| Compound | Symmetry | Case | Method | Calculated bandgap energy [eV] | observed |
|---|---|---|---|---|---|
| Hf5Fe4Pd | P4/mmm | (101) surface, 6.0 Å film | HSE06 | 0.00 | - |
| Rh4Zn3Sb | I4/mmm | (100) surface, 10.8 Å film | HSE06 | 0.00 | - |
| trigonal Nb4V2Mo3 | P-3m1 | (11-20) surface plane, 9.0 Å film | HSE06 | 0.00 | - |
| orthorhombic V2O5 | Pmmn | - | HISS | 4.18 | optical gap 2.31 eV (powder, diffuse reflectance) |
| tetragonal LaZn3Si | I4mm | - | PBEsol | 0.00 | - |
| K4CdBi2 | R-3m | (11-20) surface, 6.1 Å film | N12-SX | 1.02 | - |
| tetragonal PbSnSe2 | P4/nmm | (100) surface plane, 4.4 Å film | HISS | 2.02 | - |
| Sc3CuZn3Si2 | P-62m | - | PBEsol | 0.00 | - |
| monoclinic Y8Zn2In | C2/m | (010) surface plane, 7.7 Å film | HSE06 | 0.00 | - |
| orthorhombic LaRhSn2 | Cmcm | (100) surface plane, 9.0 Å film | HSE06 | 0.00 | - |
| tetragonal Nb2PdSi2 | P4/mbm | (101) surface plane, 12.7 Å film | HISS | 0.00 | - |
| TaRu2Ge | I4/mmm | (100) surface, 6.2 Å film | r2SCAN | 0.00 | - |
| monoclinic InGa4As4Sb | Cm | (010) surface plane, 8.2 Å film | HISS | 1.81 | - |
| GaAlAsSb | Cm | - | HSE06 | 0.00 | - |
| rhombohedral Pb2CdSnTe4 | R3m | (11-20) surface plane, 8.9 Å film | HISS | 1.31 | - |
| FeCo2B | - | (010) film, about 10 Å thick | HSEsol | 0.00 | - |
| NaBa3SrTa3O12 | R-3m | - | B3PW91 | 4.89 | - |
| tetragonal Nb3Si2 | P4/mbm | (101) surface plane, 10.8 Å film | PBEsol | 0.00 | - |
| monoclinic HfZrSnS2Se4 | Cm | - | r²SCAN+D3(BJ) | 0.64 | - |
| PtZn3 | - | (100) film, about 8 Å thick, with Co for the outermost Pt | r2SCAN | 0.00 | - |
| tetragonal LiPdH | P4/mmm | (110) surface plane, 3.9 Å film | HSE06 | 0.35 | - |
| trigonal RhCo | P-3m1 | - | HSE06 | 0.00 | - |
| LaIrRhSnP | P4/nmm | (100) surface, 8.2 Å film | HSE12 | 0.00 | - |
| orthorhombic MgNi5P2 | Immm | (010) surface plane, 12.7 Å film | BEEF-vdW | 0.00 | - |
| hexagonal GdGa2 | P6/mmm | (11-20) surface plane, 8.4 Å film | HSE12s | 0.00 | - |
| trigonal YPd2ZnGa2 | P-3m1 | (11-20) surface plane, 8.5 Å film | HISS | 0.00 | - |
| monoclinic Ca3IrSn3 | C2/m | (001) surface plane, 14.3 Å film | PBEsol | 0.00 | - |
| monoclinic Na3Li2RuO4 | C2 | - | SCAN+rVV10 | 1.58 | - |
| hexagonal LaCo2 | P6/mmm | (11-20) surface plane, 9.7 Å film | HISS | 0.00 | - |
| GaSb | P42/mnm | - | HSE06 | 0.71 | GaSb (zincblende, F-43m): band gap 0.81 eV (4 K) |
| half-Heusler ScNiBi | F-43m | (110) surface, 10.9 Å film | r2SCAN | 0.00 | - |
| tetragonal Ru4Au5 | I4/mmm | - | PBEsol+DMFT | 0.00 | - |